Simulation summary

Compound, Symmetry, Case, Functional, Remark, Result, observed
half-Heusler RhHfSb, "F-43m, #216", -, RPA@r²SCAN, -, formation energy from the elements -1.01 eV atom⁻¹, -
GeZr2O6, Cm, on the lattice of HfZr2O6, DFT-r2SCAN, -, theoretical band gap 2.81 eV, -
hexagonal Pd2Ge, "P-62m, #189", shear strain of +1.8% between the [0001] and [11-20] directions, DFT-r2SCAN, without LO-TO splitting, highest-frequency Γ mode without LO–TO splitting 239 1/cm, -
rock-salt tantalum monocarbide, "Fm-3m, #225", -, DFT-r2SCAN, doubtful, electron-phonon coupling constant λ 0.983; mean free path l_e of conduction electrons at 300 K 3.600 nm, electron–phonon coupling constant 0.62
TiPd2, Fmmm, -, PET-MAD-S 1.6 (machine-learned potential), -, mean atomic volume 15.2 Å^3/atom, -
Zn2SrGe2, "C2/m, #12", -, rVV10, -, N(E) within ~0.2 eV of E_F 0.164 states/eV per atom, -
Li4OBr2, I4/mmm, -, PET-MAD-S 1.6 (machine-learned potential), -, mean atomic volume 15.1 Å^3/atom, -
IrTiGe, "P63/mmc, #194", -, DFT-r2SCAN, -, a 4.334 Å; c 5.472 Å; ρ_calc 11.67 g/cm3; mean nearest-neighbour distance 2.580 Å, -
CsGeO6I, P312, -, PBE0, -, mean atomic volume 16.7 Å^3/atom, -
Ga3AuNi4, "P4/mmm, #123", -, rev-vdW-DF2, -, N(E) within ~0.2 eV of E_F 0.561 states/eV per atom, -
Ga5NP3As, "R3m, #160", -, DFT-HSE06, doubtful: it includes the strain energy of another functional's geometry, formation energy from the elements -0.32 eV atom⁻¹, -
GaScMg, "P63/mmc, #194", -, DFT-HSE06, -, N(E) within ~0.2 eV of E_F 0.156 states/eV per atom, -
barium titanium sulfide (BaTiS3), "C2/m, #12", -, PET-OMAD-S (machine-learned potential), without LO-TO splitting, highest-frequency Γ mode without LO–TO splitting 406 1/cm, "BaTiS3 (hexagonal room-temperature phase, P63cm): highest zone-centre phonon 385 cm⁻¹ (300 K, polarized Raman)"
Cd2K2SPo2, "C2/m, #12", -, DFT-HSE06, -, K–neighbour distance averaged over the 2 closest atoms 3.163 Å, -
NbSn2Te6, "C2/m, #12", -, rVV10, -, lowest optical phonon frequency at Γ (imaginary shown as negative) -67.04 1/cm, -
PdPtFe2, "P4/mmm, #123", +2.4% biaxial (001) strain at constant perpendicular cell length, SevenNet-l3i5 (machine-learned potential), -, lowest optical phonon frequency at Γ (imaginary shown as negative) -68.73 1/cm, -
RbIF2, "P63/mmc, #194", -, DFT-PBEsol, -, harmonic average of the effective mass of holes over crystal directions 1.457 m0; C11 20.93 GPa; C12 10.38 GPa; C13 12.38 GPa; C33 22.91 GPa, -
TlCs3F4, "R3m, #160", -, GW (G0W0@r²SCAN), -, theoretical E_g^dir 7.293 eV, -
Rb3CsH4Se4, "P1, #1", -2% [100] uniaxial strain, DFT-PBEsol, without LO-TO splitting, highest-frequency Γ mode without LO–TO splitting 2280 1/cm, -
In4P3As, "P-43m, #215", -, r²SCANh, -, theoretical E_g^dir 1.250 eV, -
Ga5HfY2, "I4mm, #107", -, DFT-PBEsol, -, N(E) within ~0.2 eV of E_F 0.490 states/eV per atom; polycrystalline shear modulus in the Voigt-Reuss-Hill approximation 37.08 GPa; aggregate Young's modulus Y (VRH) 97.47 GPa; C11 140.8 GPa; C12 60.78 GPa; C13 58.12 GPa, -
Zn4MgSr, "P6/mmm, #191", -, DFT-HSE06, -, N(E) within ~0.2 eV of E_F 0.345 states/eV per atom, -
Hg5Se3Te2, Imm2, -, DFT-PBEsol, -, mean atomic volume 31.0 Å^3/atom, -
Zn2Mg2S3Se, "P3m1, #156", "+2% [11-20] uniaxial strain, lateral dimensions fixed", DFT-r2SCAN, -, lowest optical phonon frequency at Γ (imaginary shown as negative) 44.19 1/cm; one-third of the trace of the high-frequency dielectric tensor 4.736; n_∞ (orientational average) 2.176, -